According to DFT (PBE), MoFe3B3 (Cmcm) has a volume of 9.2 Å³/atom. According to r2SCAN+rVV10, MoCrO5S (Pm) (-1.5% biaxial strain in the (001) plane) has a volume of 16.4 Å³/atom. According to CHGNet 0.3.0 (machine-learned potential), Ba2PbSnO6 (Fm-3m) (at 6 GPa) has a volume of 15.0 Å³/atom. At the PET-OMat-S (machine-learned potential) level, Mn2SSe (C2/m) shows a volume of 17.6 Å³/atom. According to MS2, bcc Sn (Im-3m) (at 0.5 GPa) has a volume of 25.5 Å³/atom. Experiment gives Sn (I41/amd) at ambient pressure a volume of 27.05 Å³/atom (diffraction). At the DFT-LDA level, Hg2STe (P3m1) shows a volume of 29.0 Å³/atom. According to PET-OMat-S (machine-learned potential), fluorite-type PtGa2 (Fm-3m) has a volume of 18.2 Å³/atom. In the lab, it shows a volume of 17.21 Å³/atom (diffraction). At the DFT (PBEsol) level, InGaSb2 (F-43m) shows a volume of 31.6 Å³/atom. According to PET-OMat-S (machine-learned potential), Sc3InN4 (Cmmm) (-1.2% biaxial strain in the (001) plane) has a volume of 11.7 Å³/atom. At the MACE-MPA-0 (machine-learned potential) level, InGaO3 (R32) shows a volume of 11.6 Å³/atom. In the lab, InGaO3 (P63/mmc) shows a volume of 11.42 Å³/atom (diffraction). According to SevenNet-0 (machine-learned potential), K2TaNbS6 (P4/mmm) has a volume of 22.8 Å³/atom. According to r2SCAN meta-GGA, Rb2PtGe2 (P-3m1) has a volume of 42.0 Å³/atom. According to DFT-LDA, ScB5As6 (Amm2) has a volume of 15.3 Å³/atom. At the PET-OMat-S (machine-learned potential) level, CsCl-type CdLa (Pm-3m) shows a volume of 30.5 Å³/atom. In experiments on CdLa (Pm-3m), the volume is 29.89 Å³/atom (diffraction). At the PW91 level, B11 TiAg (P4/nmm) (-0.75% biaxial strain in the (001) plane) shows a volume of 17.3 Å³/atom. As measured, unstrained TiAg (P4/mmm) has a volume of 17.17 Å³/atom (diffraction). At the PBE+D3(BJ) level, GeF4 (I4/mmm) (at 2 GPa) shows a volume of 11.7 Å³/atom. Measurements on GeF4 (I-43m) at ambient pressure find a volume of 16.50 Å³/atom (diffraction). According to PBE+D3(BJ), TaWS2Se2 (P3m1) (at 2 GPa) has a volume of 18.7 Å³/atom. At the DFT (PBEsol) level, TiRhPdSn (F-43m) (at 15 GPa) shows a volume of 14.8 Å³/atom. At the MACE-MPA-0 (machine-learned potential) level, YLuAl2O6 (P-3m1) shows a volume of 11.7 Å³/atom. At the MACE-MPA-0 (machine-learned potential) level, Zr2HfO6 (P-3m1) (at 2.5 GPa) shows a volume of 11.1 Å³/atom. At the r2SCAN meta-GGA level, LiRhSc2 (Fm-3m) shows a volume of 17.5 Å³/atom. At the DFT (PBE) level, In2AlN2Sb (I-4m2) shows a volume of 18.9 Å³/atom. At the PET-OMAD-S (machine-learned potential) level, θ-Al2O3 (C2/m) (+1.5% biaxial strain in the (001) plane) shows a volume of 9.6 Å³/atom. In the lab, unstrained Al2O3 (C2/m) shows a volume of 9.37 Å³/atom (diffraction). According to DFT (PBE), ZrSi5N8 (Pm) (-2.4% biaxial strain in the (100) plane) has a volume of 11.3 Å³/atom.